| Crystal | Space group | Case | Functional | Remark | Result | lab value |
|---|---|---|---|---|---|---|
| cubic Rh7Co | Fm-3m | - | PET-OMat-S (machine-learned potential) | not the ground state | incompressibility 223 GPa | - |
| orthorhombic SnZn2AuSr | Imm2 | - | PET-MAD-S 1.6 (machine-learned potential) | - | minimum optical phonon frequency ω_min at the Γ point (imaginary modes negative) 58.12 cm⁻¹ | - |
| monoclinic PbSn2GeSe2Te2 | Pm | - | r2SCAN+rVV10 | - | V/N 29.2 Å3/atom | - |
| AgCu2AsTe4 | I-42m | - | MACE-MPA-0 (machine-learned potential) | - | minimum optical phonon frequency ω_min at the Γ point (imaginary modes negative) 37.46 cm⁻¹ | - |
| Cd2Zn2SSe3 | P3m1 | - | LDA | without LO-TO splitting | highest-frequency Γ mode without LO–TO splitting 321 cm⁻¹ | - |
| monoclinic Sr2CoI6 | C2/m | - | r2SCAN | doubtful: it includes the strain energy of another functional's geometry | E_f -1.48 eV atom⁻¹ | - |
| tetragonal MgCaK2As2 | P-4m2 | - | PBEsol | - | V/N 29.2 Å3/atom | - |
| trigonal Zn2CaS2Te | P3m1 | - | AM05 | - | V/N 25.9 Å3/atom | - |
| BaZn2N2 | P-3m1 | - | HSE06 | - | calculated smallest direct gap 1.810 eV | - |
| CoAuSn2 | P-3m1 | - | PBEsol | - | minimum optical phonon frequency ω_min at the Γ point (imaginary modes negative) 98.60 cm⁻¹; phonon-induced electrical resistivity parallel to the basal plane at 300 K 7.974 μΩ-cm; c-axis ρ_e-ph at 300 K 30.21 μΩ-cm; electron-phonon mass enhancement parameter λ 0.313; electronic mean free path at T = 300 K 10.17 nm | - |
| tetragonal RhIrW2 | P4/mmm | - | PBEsol | without LO-TO splitting | highest-frequency Γ mode without LO–TO splitting 192 cm⁻¹ | - |
| tetragonal Zr3ZnN4 | I4/mmm | - | MACE-MPA-0 (machine-learned potential) | without LO-TO splitting | highest-frequency Γ mode without LO–TO splitting 374 cm⁻¹ | - |
| rhombohedral indium(II) sulfide | R3m | -3.6% (0001) biaxial strain, out-of-plane dimension fixed | rev-vdW-DF2 | - | calculated smallest direct gap 1.073 eV | unstrained InS (orthorhombic, Pnnm): smallest direct gap = 2.58 eV (single crystal, 10 K, optical absorption) |
| tetragonal WVTi | I4mm | - | SevenNet-l3i5 (machine-learned potential) | without LO-TO splitting | highest-frequency Γ mode without LO–TO splitting 230 cm⁻¹ | - |
| orthorhombic Al3AuSc2 | Pmm2 | - | GAM | - | E_f -0.38 eV atom⁻¹ | - |
| rhombohedral CdPb6STe6 | R3m | ε_biax = +1.5% in the (0001) plane | r2SCAN | without LO-TO splitting | highest-frequency Γ mode without LO–TO splitting 184 cm⁻¹ | - |
| tetragonal GaZnAu2Ba | I-4m2 | - | HSE12s | - | electronic density of states near the Fermi level (within about 0.2 eV) 0.435 states/eV per atom | - |
| Ti2PtNiGe2 | R3m | - | CAM-B3LYP | - | calculated smallest direct gap 4.177 eV | - |
| Ba2TaO4 | I4/mmm | - | HSE06 | - | calculated E_g 0.00 eV | - |
| Ta2TiRh9 | P-3m1 | - | PET-OMat-S (machine-learned potential) | - | Voigt–Reuss–Hill shear modulus 142.9 GPa; E_VRH 357.5 GPa; second-order elastic constant C11 455.6 GPa; second-order elastic constant C12 145.7 GPa; second-order elastic constant C13 117.4 GPa; second-order elastic constant C33 482.8 GPa | - |
| orthorhombic GaTi5 | Cmmm | +3% strain applied along the [001] axis | LDA | - | electronic density of states near the Fermi level (within about 0.2 eV) 1.358 states/eV per atom | - |
| rhombohedral ZnMgTlBO3Br2 | R3 | - | vdW-DF-cx | - | E_f -1.92 eV atom⁻¹ | - |
| KInCl3 | R3 | +1% biaxial strain in the (0001) plane | HSE06 | - | calculated smallest direct gap 3.400 eV | - |
| zincblende beryllium selenide | - | ε_biax = +2.4% in the (111) plane | PBEsol | - | V/N 17.5 Å3/atom | - |